DFT results

LDA run on orthorhombic InNi3Sb2Zr3 (space group Imm2) finished: bulk modulus = 145 GPa
r2SCAN run on CoNi2OsIr2Pt4 (space group P4/mmm) finished: enthalpy of formation = -0.07 eV per atom
r2SCAN+D4 run on Y2O2(CO3) (space group Cmcm) finished: cell volume per atom = 12.0 Å3/atom
r2SCAN run on monoclinic BiCl4Cu (111) surface (space group P21/c) finished: surface energy = 0.13 J m⁻²
r2SCAN run on KNaTl2V2O7 (space group P3) finished: net spin moment = 0.00 Bohr magnetons per atom
DD-r2SCANH with spin-orbit coupling run on orthorhombic Cu2O3Si (space group Cmc21) finished: DD-r²SCANH Eg(min. direct) − Eg(fundamental) = 0.03 eV
r2SCAN run on hexagonal As7Nd2Ni12 (space group P-6) finished: density = 8.63 g cm⁻³, energy above the lowest-energy combination of other phases = 3 meV per atom, total density of states (TDOS) at EF = 0.47 per eV per atom
r2SCAN run on orthorhombic BeCdSe2 (space group Pna21), neutral cadmium vacancy finished: net moment change per monovacancy (ΔM_vac) = 0.00 Bohr magnetons
r2SCAN run on Pd6In2BH (space group Fm-3m) finished: cell volume per atom = 13.9 Å3/atom
r2SCAN+rVV10 run on tetragonal ordered Mg0.75Cd0.25Te (110) surface (space group I-42m), atoms: as cut, against: water finished: IE (semilocal DFT) = 5.22 eV, electron affinity (semilocal DFT) = 2.53 eV
r2SCAN run on AgHgAl (space group P-3m1), (0001) surface finished: surface energy = 0.37 J m⁻²
r2SCAN run on triclinic AgLa11Nb4O28 (space group P1) finished: calculated energy band gap = 1.34 eV
HSE06 run on rhombohedral Mg23Mo8O48Os (space group R3) finished: enthalpy of formation = -2.37 eV per atom
r2SCAN run on HfFe6Sn6 (space group P6/mmm) finished: G = 65 GPa, Young modulus = 164 GPa
r2SCAN run on TiMnIr2 (space group Fm-3m) finished: net spin moment = 1.23 Bohr magnetons per atom
r2SCAN+rVV10 run on Ag2ZnSiS4 (space group I-4) finished: cell volume per atom = 20.5 Å3/atom
r2SCAN+U run on monoclinic FeGaO3 (space group P21/m) finished: calculated minimum direct band gap = 2.43 eV, calculated fundamental gap including spin–orbit effects = 2.43 eV [experiment: FeGaO3 (orthorhombic Pna21): band gap 2.2 eV (powder, 300 K, UV-vis diffuse reflectance); FeGaO3 (rhombohedral, R3c): band gap 2.26 eV (film, nanostructure, UV-vis absorption)]
r2SCAN run on Y2WC2 (space group C2/c), (131) surface finished: work function = 3.19 eV
r2SCAN run on KIr3O6 (space group Cmcm), (001) surface finished: surface energy = 0.31 J m⁻²
HSE06 run on monoclinic CsGa2S4Tl (space group C2/c) finished: calculated energy band gap = 3.33 eV
HSE06 run on monoclinic Ga2MgS4 (space group C2/c) finished: calculated energy band gap = 3.22 eV
r2SCAN run on Gd2O3 (space group R-3m) finished: Wulff-averaged surface energy = 0.62 J m⁻², fractional area of the dominant set of symmetry-equivalent faces on the Wulff polyhedron = 54 %, flatness of the Wulff polyhedron = 2.61, elongation ratio of the Wulff shape = 1, sphericity of the equilibrium crystal shape = 0.74, E_f of a 5 nm nanoparticle = -3.526 eV per atom
r2SCAN+rVV10 run on trigonal Ge2Pt4Rh3Ru3 (space group P3m1) finished: calculated energy band gap = 0.00 eV
r2SCAN run on orthorhombic NiPtV (010) surface (space group Cmcm) finished: work function = 4.82 eV
r2SCAN+rVV10 run on trigonal HgIO6Sc (space group P312) finished: net spin moment = 0.00 Bohr magnetons per atom
r2SCAN run on monoclinic GeO4Th (110) surface (space group P21/c) finished: E_vac − E_VBM = 7.19 eV
r2SCAN+U run on rhombohedral Mn2O3 (space group R-3) finished: overpotential for water oxidation to O₂ = 0.77 V, reaction Gibbs energy ΔG of the OH-to-O step = 2.00 eV, free energy of adsorption ΔG_ads of OH = 1.01 eV, absolute deviation of ΔG_O − ΔG_OH from 1.6 eV = 0.40 eV
r2SCAN+rVV10 run on monoclinic B2O6U (space group C2/c) finished: enthalpy of formation = -2.89 eV per atom [experiment: formation enthalpy -2543 kJ/mol, or -2.928 eV/atom (298.15 K, reaction calorimetry)]
r2SCAN+rVV10 run on GdMg7Hg24PTe31 (space group R3m) finished: density = 6.90 g cm⁻³, energy above the lowest-energy combination of other phases = 36 meV per atom, atomisation energy per atom = 2.18 eV per atom
r2SCAN run on rhombohedral LiOs4Ta3 (01-18) surface (space group R-3m) finished: work function = 4.78 eV
r2SCAN+rVV10 run on GaCr2O5 (space group Cmcm) finished: enthalpy of formation = -2.21 eV per atom
r2SCAN+D4 run on trigonal Bi3SeTe2 (space group P-3m1) finished: calculated energy band gap = 0.00 eV